First-principles data

Hf4PtS10 (C2/m) was studied in HSE06+D3(BJ), where its calculated direct band gap equals 2.025 eV.

ordered CdS0.6Te0.4 (Imm2) was studied in hybrid DFT (HSE06), where its calculated direct band gap equals 1.093 eV.

Within HSEsol, the (100) surface of K3F2Br (Immm) (8.5 Å film) is found to have a calculated direct band gap of 4.917 eV.

The (100) surface of Sr2CdO3 (Immm) (10.6 Å film) was studied in rVV10, where its calculated direct band gap equals 0.702 eV.

Within DFT (r2SCAN), a 2D slab of Hf3S2SeTe3 (R3) (2-layer) is found to have a calculated direct band gap of 0.878 eV.

Within hybrid DFT (HSE06), KBiSeTe (R3m) is found to have a calculated direct band gap of 1.951 eV.

Within HSEsol, the (1 0 0) surface plane of Ba2Si3O8 (P21/c) (12.4 Å thick film) is found to have a calculated direct band gap of 5.385 eV.

Within HSE06+D3, a sheet of WMoS3Se (Pmn21) (3 layers) is found to have a calculated direct band gap of 1.534 eV.

Within MS0, the (1 0 0) surface plane of Ga3PAs2 (C2) (11.8 Å thick film) is found to have a calculated direct band gap of 1.243 eV.

Within DFT-PBEsol, the (11-20) surface of CdHgZnTe3 (P3m1) (6.7 Å film) is found to have a calculated direct band gap of 1.268 eV.

The (0 1 0) surface plane of double perovskite Ca2ScSbO6 (8.5 Å thick film) was studied in HISS+SOC, where its calculated direct band gap equals 4.680 eV.

The (1 0 0) surface plane of CaTaNO2 (I4/mcm) (8.1 Å thick film) was studied in hybrid DFT (HSE06), where its calculated direct band gap equals 2.864 eV. Experimentally, bulk CaTaNO2 (perovskite, Pnma) has an optical gap of 2.4 eV (powder, from absorption onset wavelength, diffuse reflectance).

Within r2SCAN+rVV10, a 2D slab of orthorhombic SiP2 (Pnma) (3-layer) is found to have a calculated direct band gap of 1.556 eV. In the lab, bulk SiP2 (orthorhombic layered, Pnma) shows a smallest direct gap of 2.26 eV (polarisation-resolved reflectance contrast).

The (1 0 0) surface plane of RbCuO2 (Cmcm) (9.7 Å thick film) was studied in hybrid DFT (HSE06), where its calculated direct band gap equals 3.004 eV.

Within DFT-PBEsol, the (0 1 0) surface plane of ordered Hg0.75Zn0.25S (Cm) (8.1 Å thick film) is found to have a calculated direct band gap of 1.002 eV.

Within HSE06@PBE, ordered Ga0.5Al0.5N (Cm) is found to have a calculated direct band gap of 4.266 eV.